Calculated properties

[r2SCAN] BaIn3 (space group Pm-3m): electronic DOS in a window of about ±0.2 eV centered on the Fermi energy = 0.587 states/eV per atom, G_VRH = 22.08 GPa, polycrystalline Young's modulus (Hill) = 54.34 GPa, c11 = 57.58 GPa, c12 = 21.59 GPa, c44 = 25.32 GPa
[r2SCAN] FePdNi (space group P-6m2): density = 9.645 g cm⁻³, average nearest-neighbor distance ⟨d_NN⟩ = 2.449 angstrom, a = 4.114 angstrom, c-axis length = 2.596 angstrom, shortest Pd nearest-neighbor distance = 2.596 angstrom
[TPSSh] Ba5Sb2OSe (space group P4/mmm): computed VBM–CBM gap = 1.10 eV
[PBEsol] TiNb2Cd (space group P4_2/mmc) (remark: without LO-TO splitting): ω_max(Γ) = 282 cm⁻¹
[AM05] Pb3GeSn2 (space group P3m1): electronic DOS in a window of about ±0.4 eV centered on the Fermi energy = 0.281 states/eV per atom
[SevenNet-l3i5 (machine-learned potential)] ordered Hf0.5Zr0.5CoPtZn (space group P-4m2): heat of formation = -0.60 eV atom⁻¹
[HSE06] Mo3WO12 (space group Cm): computed direct band gap = 2.981 eV, median optical transition energy = 7.159 eV
[MACE-MPA-0 (machine-learned potential)] Hf4Si2AsS (space group P-6m2): G_VRH = 64.28 GPa, polycrystalline Young's modulus (Hill) = 162.3 GPa, c11 = 162.5 GPa, c12 = 63.33 GPa, c13 = 96.66 GPa, c33 = 210.5 GPa
[PBEsol] CsIBr6 (space group P-1), started as P-1: heat of formation = -0.74 eV atom⁻¹
[LDA] BiInS3 (space group Cmc2_1): heat of formation = -0.53 eV atom⁻¹
[r2SCAN] MnCu5Al (space group P4/mmm) (remark: not the ground state): electronic DOS in a window of about ±0.4 eV centered on the Fermi energy = 0.384 states/eV per atom, G_VRH = 28.60 GPa, polycrystalline Young's modulus (Hill) = 79.39 GPa, max. Γ phonon freq. (computed cell) = 327.6 cm⁻¹, maximum site-projected spin moment = 4.036 Bohr magnetons, polycrystalline Poisson's ratio ν (Hill average) = 0.388
[r2SCAN] CaZnCdSeO6 (space group R3): power reflection coefficient at 589 nm = 12.61 %, index of refraction at 589 nm = 2.102, k at 589 nm = 0.000, index of refraction at 193 nm = 2.171, k at 193 nm = 0.499
[r2SCAN] NaInGa4Se8 (space group P-42m): m_h* (harmonic average over directions) = 1.050 m₀
[SevenNet-0 (machine-learned potential)] MgGeO3 (magnesium metagermanate) (space group R3), R3 order with 88% unlike pairs: heat of formation = -2.08 eV atom⁻¹; vs experiment: MgGeO3 (phase not stated): formation enthalpy = -1208.3 kJ/mol (298 K)
[AM05] HfFeRhAl (space group F-43m): heat of formation = -0.72 eV atom⁻¹
[HISS] triclinic magnesium pyrovanadate, +1% uniaxial strain along [010]: V/N = 12.0 Å³/atom; vs experiment: unstrained Mg2V2O7 (P-1): volume = 12.13 Å³/atom (diffraction)